First-principles data

Q: What does r²SCAN+rVV10 give for Cd<sub>4</sub>SeS<sub>3</sub> (I-42m, no. 121)?
A: The volume per atom is 25.8 A^3/atom.

Task: estimate the r²SCAN+U result for MgCrP<sub>2</sub>O<sub>7</sub> (P-1, no. 2).
Answer: volume per atom 11.0 A^3/atom

Q: What does r2SCAN give for LiCu<sub>2</sub>O<sub>3</sub> (Pmmn, no. 59) (spin-orbit: if heavy)?
A: The electrical resistivity due to phonon scattering at room temperature in the direction of highest conductivity (r²SCAN plus any spin-orbit coupling correction) is 5.93 micro-ohm cm, the ρ<sub>max</sub>/ρ<sub>min</sub> over directions (r2SCAN, SOC-corrected where applicable) is 35.76, the Ziman resistivity ρ<sub>e</sub>-ph at T = 77 K (r²SCAN plus SOC correction, if any) is 1.47 micro-ohm cm, the temperature coefficient of the phonon-limited resistivity at room temperature (r2SCAN, with any spin-orbit correction) is 0.450 % per K, the Drude momentum relaxation time of electrons at room temperature in r2SCAN, with any spin-orbit coupling correction included is 22.4 fs and the ħω_p (r2SCAN, incl. any SOC correction) is 3.63 eV.

Q: What does HSE06 give for lutetium disilicate (Lu<sub>2</sub>Si<sub>2</sub>O<sub>7</sub>) (P4<sub>1</sub>2<sub>1</sub>2, no. 92)?
A: The calculated band gap is 7.00 eV.
Experimentally, Lu2Si2O7 (C2/m) has an optical gap of 7.15 eV (10 K, exciton peak in synchrotron VUV luminescence excitation).

Q: What does r2SCAN give for the (111) surface of Cu2ZnSiTeS3 (Cm)?
A: The E<sub>surf</sub> is 0.46 J/m².

Q: What does r2SCAN give for Sc3MgB8 (P6/mmm)?
A: The heat of formation is -0.72 eV per atom.

Task: estimate the r2SCAN result for a (102)-oriented LaNdRhIrO<sub>6</sub> surface (P2<sub>1</sub>, no. 4).
Answer: E<sub>surf</sub> 1.72 J/m²

Task: estimate the r²SCAN+rVV10 result for V<sub>2</sub>MoO<sub>8</sub> (Cmm2, no. 35) (ISPIN = 1).
Answer: mass density 4.45 g/cc and cohesive energy 5.75 eV per atom